{"compound": "CsTlGe2I6", "space_group": "R3", "method": "r2SCAN+rVV10", "electron band mass [m₀]": 0.40}
{"compound": "RbCaCl3", "space_group": "Pm-3m", "method": "r2SCAN+rVV10", "atomic volume [A^3/atom]": 30.3}
{"compound": "MgAl2Se2S2", "space_group": "R-3m", "method": "r2SCAN+rVV10", "ρ_calc [g/cc]": 3.18, "decomposition energy (negative if stable) [meV/atom]": 2, "E_coh per atom [eV/atom]": 4.26}
{"compound": "Ag7CuI5Br3", "space_group": "R3m", "method": "r2SCAN+rVV10", "net magnetic moment μ [μ_B/atom]": 0.00}
{"compound": "Li8BaPd", "space_group": "Fm-3m", "method": "r2SCAN", "atomic volume [A^3/atom]": 25.5}
{"compound": "ThSnPo", "space_group": "I4/mmm", "method": "r2SCAN+rVV10", "formation energy [eV/atom]": -0.96}
{"compound": "Sr2CdSbP", "space_group": "Cmc21", "method": "r2SCAN+rVV10", "remark": "without LO-TO splitting", "highest optical phonon frequency at Γ [cm-1]": 239}
{"compound": "Dy2HgSn", "space_group": "Fm-3m", "method": "a learned potential, Reuss's bound at 300 K, on a structure that the potential relaxed and DFT didn't", "bulk modulus in the Reuss approximation at 300 K computed with a machine-learned force field [GPa]": 67.3}
{"compound": "Ra2GaPN4", "space_group": "I-4", "method": "r2SCAN", "formation energy [eV/atom]": -0.77}
{"compound": "Ra2ScSbO6", "space_group": "Fm-3m", "method": "r2SCAN, of the electrons alone, at long wavelengths", "refractive index": 2.075, "optical anisotropy Δn": 0.000}
{"compound": "OsSiS", "space_group": "Pmn2_1", "method": "PBEsol", "atomic volume [A^3/atom]": 15.0}
{"compound": "KTlO2", "space_group": "R-3m", "method": "G₀W₀@r2SCAN (with r2SCAN's spin-orbit coupling added)", "calculated lowest direct G₀W₀ quasiparticle gap including SOC [eV]": 2.31, "calculated ΔE_g (direct minus fundamental, SOC-corrected G0W0) [eV]": 0.13}
{"compound": "NaVO3", "space_group": "Pm", "method": "r2SCAN", "atomic volume [A^3/atom]": 11.7, "observed": "NaVO3 (Cc): volume = 13.74 Å³/atom (diffraction)"}
{"compound": "antiperovskite Ti3InC", "method": "PBEsol with the coupling to phonons", "electronic specific heat coefficient γ [mJ/(mol K²)]": 9.80}
{"compound": "ZrNi2Zn", "space_group": "P6_3/mmc", "method": "PBEsol", "atomic volume [A^3/atom]": 14.0}
{"compound": "KCaRhH6", "space_group": "F-43m", "method": "LDA", "ρ_calc [g/cc]": 3.16}
{"compound": "NaGaSe2", "space_group": "I4/mcm", "method": "a calculation of effective masses (r2SCAN on HSE06+D3's structure, without spin-orbit coupling)", "⟨m_h*⟩ [m₀]": 0.64, "conduction-band density of states effective mass [m₀]": 0.34, "minimum directional electron effective mass [m₀]": 0.28, "electron effective mass in the heaviest direction [m₀]": 0.39, "CB to CB+1 separation ΔE at the CBM k-point [eV]": 2.38, "valence-band DOS effective mass [m₀]": 1.85}
{"compound": "Cs3Cd2I2Br5", "space_group": "I4/mmm", "method": "HSE06", "calculated smallest direct gap [eV]": 2.64}
{"compound": "TiO", "space_group": "P-62m", "method": "r2SCAN+rVV10", "formation energy [eV/atom]": -2.87, "observed": "TiO (phase not stated): formation enthalpy = -524.17 kJ/mol"}
{"compound": "La3Te4", "space_group": "I-43d", "method": "PBEsol, quasi-harmonic to first order", "direction-averaged linear CTE at 300 K from PBEsol [10⁻⁶/K]": 15.2, "mean linear CTE (300–1000 K, PBEsol) [10⁻⁶/K]": 15.7, "average Grüneisen parameter at 300 K (PBEsol)": 1.96, "(∂P/∂T)_V at 300 K from PBEsol [MPa/K]": 2.63, "observed": "Grüneisen parameter = 1.76 (295 K, experimental thermodynamic value from Delaire et al. 2009)"}
{"compound": "Sr3TiBi5", "space_group": "P6_3/mcm", "method": "r2SCAN+rVV10", "ρ_calc [g/cc]": 8.06, "decomposition energy (negative if stable) [meV/atom]": 65, "E_coh per atom [eV/atom]": 3.32, "electronic density of states at the Fermi level N(E_F) [per eV per atom]": 0.43}
{"compound": "CsCaCl3", "space_group": "I4/mcm", "method": "r2SCAN+rVV10", "ρ_calc [g/cc]": 3.00, "E_coh per atom [eV/atom]": 4.08, "observed": "CsCaCl3 (Pm-3m): density = 2.9 g/cm³"}
{"compound": "Li6Cu8Cd15", "space_group": "R-3m", "method": "LDA", "net magnetic moment μ [μ_B/atom]": 0.00}
{"compound": "MgTlSb", "space_group": "P4/nmm", "method": "HSE06", "calculated smallest direct gap [eV]": 1.23}
{"compound": "NiPdBe2", "space_group": "P4/mmm", "method": "r2SCAN", "atomic volume [A^3/atom]": 9.9}
{"compound": "LiSbS2", "space_group": "P2/c", "method": "r2SCAN", "ρ_calc [g/cc]": 3.61, "E_coh per atom [eV/atom]": 3.24}
{"compound": "Na2LuInO4", "space_group": "C2/m", "system": "start: r²SCAN", "method": "GW (G₀W₀@r2SCAN)", "calculated energy band gap [eV]": 4.82}
{"compound": "W2Tc2Al11", "space_group": "P-1", "method": "r2SCAN", "net magnetic moment μ [μ_B/atom]": 0.00}
{"compound": "Nb2IrPtSn2", "space_group": "R3m", "method": "r2SCAN with spin-orbit coupling", "average spin splitting at the Fermi level (r2SCAN) [meV]": 61}
{"compound": "CaLa3SnSe3", "space_group": "Pm-3m", "method": "r2SCAN+rVV10", "net magnetic moment μ [μ_B/atom]": 0.00}
{"compound": "WI4Br2", "space_group": "C2/m", "method": "HSE06+D3", "calculated smallest direct gap [eV]": 0.37, "ρ_calc [g/cc]": 6.29}
{"compound": "CuAu5", "space_group": "P4/mmm", "method": "isotropic Eliashberg theory in PBEsol", "superconducting transition temperature from isotropic Eliashberg theory [K]": 0.0}